Formula	Symmetry	System	Theory	Result	expt.
Y2Al3Sn4	Cmce	119Sn Mössbauer spectrum	r²SCAN	site-averaged isomer shift δ_IS (CaSnO3 or SnO2 reference) 2.03 mm/s	-
tetragonal VSn2	I4/mcm, tetragonal	-	r²SCAN	volume 21 Å³/atom	VSn2 (Fddd): volume = 20.24 Å³/atom (diffraction)
monoclinic BaPtSn	C2/m, monoclinic	-	r²SCAN	C44 20.2 GPa; C55 14.2 GPa; C66 29.3 GPa; C15 14.5 GPa; C25 12.1 GPa; C35 -1.4 GPa	-
HfRu5Ga4	P4/mmm	-	r²SCAN	net magnetization 0.065 T; spin polarization P at the Fermi energy -22 %	-